Calculated properties

compound	space group	case	theory	remark	result	measured
SrGeAs₂O₈	C2/m	-	AM05	doubtful	harmonic average of the effective mass of holes over crystal directions 2.029 m_e	-
Na₂CuAsS₄	I4̄2m	-	r²SCAN	-	ΔH_f -0.62 eV per atom	-
SrCa₃S₄	Cmmm	-	GGA-PBEsol	-	calculated minimum vertical band gap 2.180 eV	-
KNaTeBr₆	P312	-	GGA-PBEsol	-	ΔH_f -1.09 eV per atom	-
Sc₄HfTiIn₆	I4/mmm	-	optB86b-vdW	doubtful: it includes the strain energy of another functional's geometry	ΔH_f -0.36 eV per atom	-
Al₆As₅Sb	C222	-	PET-OMAD-S+D3(BJ) (machine-learned potential)	-	G_H 34.87 GPa; Hill-averaged Young's modulus 89.50 GPa; ν_VRH 0.283; hardness (Vickers, empirical estimate) 5.266 GPa; longitudinal sound speed in the polycrystalline material 5.415 km/s; shear sound speed (polycrystalline) 2.978 km/s	-
In3AlAs2Sb2	Cmm2	-0.5% uniaxial strain along [010]	BEEF-vdW	-	lowest Γ-point phonon frequency excluding acoustic modes (imaginary reported as negative) 41.46 1/cm	-
In₄AlPAs₄	R3m	-3% uniaxial strain along [11-20], other dimensions held	HSE	-	calculated band gap 0.95 eV	-
TiMoAu	P4/nmm	-	HSE	-	DOS within ~0.2 eV of E_F 0.369 states/eV per atom	-
Nb	Cccm	-	GGA-PBEsol	-	DOS within ~0.2 eV of E_F 1.084 states/eV per atom	-
Ba3V2O8	R-3m	-1.5% biaxial strain in the (0001) plane	HSE	-	calculated minimum vertical band gap 5.691 eV; E_strain 2.837 meV per atom; mean in-plane normal stress in the tension-positive convention -1.947 GPa	unstrained Ba3V2O8 (R-3m): band gap 3.8 eV (powder, diffuse reflectance)
Ga2InAsSb2	Imm2	+4.5% uniaxial strain along [001], other dimensions held	N12	-	E_strain 13.17 meV per atom; uniaxial stress (+ tensile, − compressive) 3.374 GPa	-
BaCu₂SiS₄	I4̄2m	-	r²SCAN	-	atomic volume 20.8 Å³/atom	-
LaSc₃S₄	Pm3̄m	-0.75% biaxial strain in the (001) plane	WC	-	atomic volume 19.2 Å³/atom	-
NaSbSe₃	C2/m	-	GGA-PBEsol	-	harmonic average of the effective mass of holes over crystal directions 0.201 m_e	-
Cs4TeSeS4	Cm	-	HSE	-	a-axis lattice constant 11.30 Å; unit-cell edge length b 7.936 Å; lattice constant c 8.346 Å; density 3.844 g/cc; average nearest-neighbor distance 2.806 Å; conventional unit cell angle β 91.11 °	-